At the r2SCANh level, thallium gallium ditelluride in I4/mcm shows a calculated band gap of 1.27 eV. Experimentally, it has a band gap of 0.84 eV (thermal gap from electrical transport). At the DFT (r2SCAN) level, TaAs in I41md shows an E_ads(O) from r2SCAN of -1.209 eV. According to DFT (r2SCAN), K1 Pd1 Sn2 in Cmcm has a magnetic moment per atom of 0.00 Bohr magnetons per atom. At the hybrid DFT (HSE06) level, ThGeO4 in I41/amd shows a formation energy per atom of -2.90 eV per atom. According to DFT (r2SCAN), a (111)-oriented La1 Mg4 Y1 surface in F-43m has an adsorption energy of the undissociated H2 molecule with the r²SCAN meta-GGA of -0.13 eV. According to the study of adsorption in HSE06+D4 (starting from r2SCAN+rVV10's structures), a (110)-oriented Cu2 Hg1 Se1 Sn1 Te3 surface in Cm has a HSE06+D4 adsorption energy of oxygen of 1.59 eV, a HSE06+D4 adsorption energy of sulfur of -0.14 eV and a HSE06+D4 adsorption energy difference (O minus S) of 1.731 eV. According to r2SCAN+rVV10, a (011)-oriented Cs3 P2 surface in C2/c has a γ_surf of 0.35 J m-2. At the DFT (r2SCAN) level, a (110)-oriented B3 Be1 Ti2 surface in Pmm2 shows a work function φ of 4.31 eV. At the r2SCAN+rVV10 level, a (123)-oriented Au6 Mg1 Sc5 surface in Immm shows a γ_surf of 1.39 J m-2. At the r2SCAN+U level, Ge2 Mg1 Ni1 O6 in R3 shows a ρ_calc of 5.57 g/cm³ and an energy above the lowest-energy combination of other phases of 16 meV per atom. According to DFT (PBEsol), As1 Cr1 Ti1 in P-62m has an incompressibility of 195 GPa. According to GW (G0W0 from r2SCAN), BiInO3 in Pna21 (start: r²SCAN) has a calculated band gap of 4.51 eV. At the DFT (r2SCAN) level, a dilute Sn solute in TaVB3 in Cmcm shows a Sn solution energy E_sol of 4.15 eV, an E_sol(Sn) at the solubility limit of 4.15 eV and a Sn impurity relaxation volume Ω_rel of 7.0 Å3. According to BEEF-vdW, on RPBE's structures, a (001)-oriented Hf2 N3 Sc2 surface in C2/m has an adsorption energy ΔE_H calculated with the BEEF-vdW functional of -1.23 eV. At the DFT (r2SCAN) level, TlVO3 in Pbcm shows a V/N of 16.7 Å3/atom. According to r2SCAN+rVV10, a (0001)-oriented Sn2 Te3 surface in R-3m has a γ_surf of 0.18 J m-2. According to r2SCAN+rVV10, ordered CdTe0.2S0.8 in I-4 has a formation energy per atom of -0.72 eV per atom. At the r2SCAN+rVV10 level, Bi2 Ca1 O4 in C2/m shows a magnetic moment per atom of 0.00 Bohr magnetons per atom. According to r2SCAN+rVV10, GaAl3As4 in I-42m has a formation energy per atom of -0.56 eV per atom. According to r2SCAN+rVV10, Ga1 Hg1 Sb1 Te1 in R3m has a shear modulus G of 22 GPa and a tensile modulus of 58 GPa. According to HSE06, as a correction to r2SCAN+rVV10, a (101)-oriented cadmium oxyorthosilicate surface in P4/nmm has a HSE06 ionization potential of 6.93 eV and an E_vac − E_CBM (HSE06, most stable face) of 4.38 eV. At the DFT (r2SCAN) level, NbW4Si10 in I4/mmm shows a ρ_calc of 9.01 g/cm³, an energy above the lowest-energy combination of other phases of 20 meV per atom, a cohesive energy of 6.00 eV per atom and a DOS at E_F of 0.15 per eV per atom. At the DFT (PBEsol) level, Ti2GaO in P63/mmc shows a V/N of 12.5 Å3/atom. According to r2SCAN+U, O4 V1 Zn2 in Imma has a surface V_O formation energy of 4.77 eV. According to DFT (r2SCAN), a (110)-oriented trirutile zinc antimonate surface has a γ_surf of 1.25 J m-2. According to the study of adsorption in HSE06+D4 (starting from r2SCAN's structures), a (210)-oriented As1 Os1 Zr1 surface in Pnma has a HSE06+D4 adsorption energy of hydrogen of -1.02 eV. According to r2SCAN+rVV10, Ag1 Hg1 Sr2 in Amm2 has an incompressibility of 32 GPa. According to hybrid DFT (HSE06), ruthenium ditelluride in Pa-3 has a calculated minimum direct band gap of 1.00 eV. At the r2SCAN+rVV10 level, Ga2 Li6 Mg1 in P-3m1 shows an incompressibility of 30 GPa. At the r2SCAN+rVV10 level, SrMg4Pd2 in P42/mnm shows a formation energy per atom of -0.45 eV per atom. At the an optimally tuned hybrid (PBE-based) level, GaAlSb2 in R3m shows a tuned fraction of short-range exact exchange of 26.5 % and a spatial spread of the Wannier orbital on which the hybrid functional is tuned of 3.87 Å². According to DFT (r2SCAN), Be1 O3 Sr2 in C2/c has a ρ_calc of 4.38 g/cm³, an energy above the lowest-energy combination of other phases of 83 meV per atom and a cohesive energy of 5.55 eV per atom.